Within DFT-PBEsol, trigonal ordered Sn0.3125Ge0.6875 (P3m1, trigonal) is found to have an average volume per atom of 26.4 Å^3/atom. trigonal PbHgSe2 (lead mercury selenide) (P3m1, trigonal) was studied in HSE06@PBE, where its calculated minimum vertical band gap equals 1.290 eV. CuAu-type In0.5Ga0.5As was studied in AM05 (remark: doubtful: the k-mesh, or the interpolation on it, may be too coarse), where its Voigt–Reuss–Hill shear modulus equals 30.81 GPa, its Young's modulus (Voigt–Reuss–Hill average) equals 78.63 GPa, its C11 equals 100.2 GPa, its C12 equals 30.55 GPa, its Poisson's ratio ν_H in the Hill approximation equals 0.276 and its empirically estimated Vickers hardness equals 4.652 GPa. tetragonal Cu2S (dicopper sulfide) (I4_1/amd, tetragonal) (+0.75% biaxial strain in the (001) plane) was studied in PET-MAD-S 1.6 (machine-learned potential), where its strain energy equals 0.444 meV per atom and its mean in-plane stress σ_∥ (positive = tensile) equals 0.636 GPa. rhombohedral Sc2Ag5Al intermetallic (R-3m, rhombohedral) was studied in PW91, where its density of electronic states g(E) within roughly 0.2 eV on either side of the Fermi level equals 0.611 states/eV per atom. Within DFT (LDA), CaBaH4 (P-6m2) is found to have an average volume per atom of 13.4 Å^3/atom. Ga2Al3BN6 (Cm) was studied in SevenNet-0 (machine-learned potential), where its lowest zone-centre optic mode frequency (negative when imaginary) equals -254.1 cm-1. Within DFT-PBE, tetragonal SnSi2Ge3 (I-4m2, tetragonal) (+0.75% biaxial strain in the (001) plane) is found to have a lowest zone-centre optic mode frequency (negative when imaginary) of 63.07 cm-1. tetragonal ScInAl2N4 (scandium indium aluminum nitride) (I-4, tetragonal) (-1% biaxial strain in the (001) plane) was studied in DFT-PBE, where its static dielectric constant ε_0 equals 10.9. trigonal Cd2ZnBr6 (cadmium zinc bromide) (P-3m1, trigonal) was studied in GLLB-SC, where its effective mass of electrons equals 0.31 mₑ. monoclinic GaAlO3 (gallium aluminum oxide) (Cm, monoclinic) (at 3 GPa) was studied in DFT-PBEsol, where its effective mass of electrons equals 0.32 mₑ. Pb3Se2Te (P-3m1) (+1.5% biaxial strain in the (0001) plane, other dimensions held) was studied in PW91, where its strain energy equals 4.339 meV per atom and its mean in-plane stress σ_∥ (positive = tensile) equals 1.439 GPa. Chevrel-phase Mo6LiSe8 (R-3, rhombohedral) was studied in DFT-PBEsol, where its average volume per atom equals 19.7 Å^3/atom. tetragonal Ti4NbN5 (titanium niobium nitride) (I4/m, tetragonal) was studied in DFT (r2SCAN), where its a-axis length equals 6.761 Å, its unit-cell parameter c equals 4.282 Å, its volumetric mass density equals 6.013 g/cm³, its average distance from each atom to its closest neighbor equals 2.112 Å, its shortest Ti nearest-neighbour distance equals 2.105 Å and its longest Ti–X distance (X = first-shell neighbor) equals 2.178 Å. Within DFT-PBEsol, Ti2AlO4 (Fd-3m) (at 3 GPa) is found to have an average volume per atom of 10.0 Å^3/atom. Within PBE+D3(BJ), hexagonal WSnS2Se2 (P-6m2, hexagonal) is found to have a formation energy of -0.35 eV atom⁻¹. Within DFT-PBEsol, cubic PbTiSrBaO6 (F-43m, cubic) is found to have a formation energy of -2.48 eV atom⁻¹. Within SevenNet-l3i5 (machine-learned potential), rhombohedral CoNiSi4 (cobalt nickel silicide) (R-3m, rhombohedral) (+0.5% biaxial strain in the (10-10) plane) is found to have an average volume per atom of 13.0 Å^3/atom. half-Heusler SnPtTi (F-43m, cubic) was studied in PET-OMat-S (machine-learned potential), where its average volume per atom equals 20.2 Å^3/atom. In experiments on SnPtTi (F-43m), the volume is 19.48 Å³/atom (diffraction). Within DFT (r2SCAN), rhombohedral Ca3SiGe5 (R3, rhombohedral) (-1.6% biaxial strain in the (0001) plane) is found to have a calculated band gap of 0.00 eV. tetragonal SbNbS4 (I-4, tetragonal) was studied in B3LYP, where its calculated band gap equals 1.28 eV. Within SevenNet-0 (machine-learned potential), rhombohedral CsInPb2F6 (cesium indium lead fluoride) (R3, rhombohedral) is found to have a bulk modulus K of 17 GPa. orthorhombic GaIn3Te3Se (Immm, orthorhombic) (+1.6% uniaxial strain along [100]) was studied in DFT (r2SCAN) (remark: doubtful), where its strain energy equals 1.793 meV per atom. Within SevenNet-0 (machine-learned potential), CoZrO3 (R3c) is found to have a bulk modulus K of 146 GPa.